Calculated properties

ordered SrTe0.5S0.5 (P6_3/mmc, no. 194) by r2SCAN+rVV10 -> gap slope with pressure -60.1 meV/GPa, calculated gap slope with log volume 2.65 eV, calculated least direct gap slope with log volume 1.83 eV, hydrostatic bulk modulus 44.0 GPa
O24TiV15 (P1, no. 1) by r2SCAN+U -> gap slope with pressure -3.5 meV/GPa, calculated gap slope with log volume 0.77 eV, log moment slope with log volume 0.30, hydrostatic bulk modulus 218 GPa
Cu3FS3Te (R3m, no. 160) by r²SCAN -> gap slope with pressure -16.4 meV/GPa, calculated gap slope with log volume 1.10 eV, hydrostatic bulk modulus 67.2 GPa
LaPN2 (C2/c) by r²SCAN -> gap slope with pressure -33.3 meV/GPa, calculated gap slope with log volume 2.62 eV, calculated least direct gap slope with log volume 0.64 eV, hydrostatic bulk modulus 78.6 GPa
dysprosium ruthenate (Fd-3m, no. 227) by r²SCAN (remark: 4f levels left out; 4f moments left out) -> gap slope with pressure -3.6 meV/GPa, calculated gap slope with log volume 0.76 eV, calculated least direct gap slope with log volume 0.76 eV, log moment slope with log volume 0.39, hydrostatic bulk modulus 213 GPa
F6SrV (P-1, no. 2) by r2SCAN+U -> gap slope with pressure -12.2 meV/GPa, calculated gap slope with log volume 0.60 eV, calculated least direct gap slope with log volume 0.56 eV, log moment slope with log volume 0.03, hydrostatic bulk modulus 49.4 GPa
Ca2GaVO6 (P21/c) by r²SCAN -> gap slope with pressure 12.6 meV/GPa, calculated gap slope with log volume -2.40 eV, calculated least direct gap slope with log volume -2.56 eV, hydrostatic bulk modulus 190 GPa
Ca(SCN)2·2H2O (Pnma, no. 62) by r2SCAN+rVV10 -> gap slope with pressure -81.9 meV/GPa, calculated gap slope with log volume 2.21 eV, calculated least direct gap slope with log volume 2.21 eV, hydrostatic bulk modulus 27.0 GPa
KBrCl (C2/m) by r2SCAN+rVV10 -> gap slope with pressure 36.3 meV/GPa, calculated gap slope with log volume -0.54 eV, calculated least direct gap slope with log volume -0.54 eV, hydrostatic bulk modulus 14.8 GPa
Ag3MnO4 (C2/c) by r2SCAN+U -> gap slope with pressure -24.2 meV/GPa, calculated gap slope with log volume 1.66 eV, calculated least direct gap slope with log volume 1.90 eV, log moment slope with log volume 0.11, hydrostatic bulk modulus 68.7 GPa
BaBi2O6 (P-31m, no. 162) by r²SCAN -> gap slope with pressure 32.0 meV/GPa, calculated gap slope with log volume -2.24 eV, calculated least direct gap slope with log volume -1.86 eV, hydrostatic bulk modulus 70.1 GPa
TlSnSbO6 (P42nm) by r²SCAN -> gap slope with pressure 53.2 meV/GPa, calculated gap slope with log volume -9.63 eV, calculated least direct gap slope with log volume -9.63 eV, hydrostatic bulk modulus 181 GPa
cobalt difluoride (P4_2/mnm, no. 136) by r2SCAN+U -> gap slope with pressure -19.7 meV/GPa, calculated gap slope with log volume 2.25 eV, calculated least direct gap slope with log volume 1.76 eV, log moment slope with log volume 0.06, hydrostatic bulk modulus 114 GPa [experiment: bulk modulus 108.7 GPa]
K2PtS15 (Cc) by r2SCAN+rVV10 -> gap slope with pressure -82.1 meV/GPa, calculated gap slope with log volume 1.22 eV, calculated least direct gap slope with log volume 1.11 eV, hydrostatic bulk modulus 14.9 GPa
orthorhombic magnesium germanium nitride (Pna2_1, no. 33) by r²SCAN -> gap slope with pressure 44.1 meV/GPa, calculated gap slope with log volume -7.16 eV, calculated least direct gap slope with log volume -7.16 eV, hydrostatic bulk modulus 162 GPa
Li7VN4 (P42/nmc) by r²SCAN -> gap slope with pressure 24.1 meV/GPa, calculated gap slope with log volume -2.01 eV, calculated least direct gap slope with log volume -2.01 eV, hydrostatic bulk modulus 83.4 GPa
B2F8H6N2 (P-1, no. 2) by r2SCAN+rVV10 -> gap slope with pressure 137 meV/GPa, calculated gap slope with log volume -4.36 eV, calculated least direct gap slope with log volume -5.26 eV, hydrostatic bulk modulus 31.8 GPa
K2NiF4-type calcium orthosilicate by r²SCAN -> gap slope with pressure -3.6 meV/GPa, calculated gap slope with log volume 0.61 eV, calculated least direct gap slope with log volume -0.54 eV, hydrostatic bulk modulus 172 GPa [experiment: Ca2SiO4 (P21/c): bulk modulus 103 GPa (powder)]
Sr3AlHO4 (I4/mcm) by r²SCAN -> gap slope with pressure 37.1 meV/GPa, calculated gap slope with log volume -3.40 eV, calculated least direct gap slope with log volume -3.40 eV, hydrostatic bulk modulus 91.7 GPa
Ba3Eu3NaO20Si6 (Ama2, no. 40) by r²SCAN -> gap slope with pressure 15.4 meV/GPa, calculated gap slope with log volume -1.40 eV, calculated least direct gap slope with log volume -1.47 eV, log moment slope with log volume 0.13, hydrostatic bulk modulus 90.8 GPa
Cu2HfTeSe2 (C2/m) by r²SCAN -> gap slope with pressure -68.0 meV/GPa, calculated gap slope with log volume 2.74 eV, calculated least direct gap slope with log volume 1.86 eV, hydrostatic bulk modulus 40.3 GPa
AgGaSe4Si (I-4, no. 82) by r2SCAN+rVV10 -> gap slope with pressure 93.1 meV/GPa, calculated gap slope with log volume -3.66 eV, calculated least direct gap slope with log volume -1.81 eV, hydrostatic bulk modulus 39.3 GPa
C14H8S2 (P2_1/c, no. 14) by r2SCAN+rVV10 -> gap slope with pressure -93.2 meV/GPa, calculated gap slope with log volume 1.11 eV, calculated least direct gap slope with log volume 0.49 eV, hydrostatic bulk modulus 11.9 GPa
MoS4Ta (Cm, no. 8) by r2SCAN+rVV10 -> gap slope with pressure -21.6 meV/GPa, calculated gap slope with log volume 0.87 eV, calculated least direct gap slope with log volume 0.71 eV, log moment slope with log volume 2.04, hydrostatic bulk modulus 40.2 GPa
Hf2O12P3Rb (R-3c, no. 167) by r²SCAN -> gap slope with pressure 43.9 meV/GPa, calculated gap slope with log volume -5.56 eV, calculated least direct gap slope with log volume -5.53 eV, hydrostatic bulk modulus 126 GPa
GeO3Sn (P2_1/c, no. 14) by r2SCAN+rVV10 -> gap slope with pressure -149 meV/GPa, calculated gap slope with log volume 1.87 eV, calculated least direct gap slope with log volume 1.98 eV, hydrostatic bulk modulus 12.6 GPa
Y2CuInSe4 (Cmcm) by r2SCAN+rVV10 -> gap slope with pressure -83.8 meV/GPa, calculated gap slope with log volume 4.40 eV, calculated least direct gap slope with log volume 3.14 eV, hydrostatic bulk modulus 52.5 GPa
AsNaPb (P6_3mc, no. 186) by r2SCAN+rVV10 -> gap slope with pressure -81.8 meV/GPa, calculated gap slope with log volume 1.91 eV, calculated least direct gap slope with log volume -1.41 eV, hydrostatic bulk modulus 23.3 GPa
ordered CuGa0.5Al0.5S2 (I-42m, no. 121) by r²SCAN -> gap slope with pressure 57.3 meV/GPa, calculated gap slope with log volume -5.06 eV, calculated least direct gap slope with log volume -5.06 eV, hydrostatic bulk modulus 88.3 GPa
half-Heusler RhSbTh by r2SCAN+rVV10 -> gap slope with pressure 4.0 meV/GPa, calculated gap slope with log volume -0.49 eV, calculated least direct gap slope with log volume -0.71 eV, hydrostatic bulk modulus 124 GPa
RhGeSbO6 (P-31c) by r²SCAN -> gap slope with pressure 19.0 meV/GPa, calculated gap slope with log volume -3.95 eV, calculated least direct gap slope with log volume -4.26 eV, hydrostatic bulk modulus 208 GPa
ordered CaTe0.5Se0.25S0.25 (P2/m, no. 10) by r2SCAN+rVV10 -> gap slope with pressure -63.1 meV/GPa, calculated gap slope with log volume 3.08 eV, calculated least direct gap slope with log volume 3.07 eV, hydrostatic bulk modulus 48.8 GPa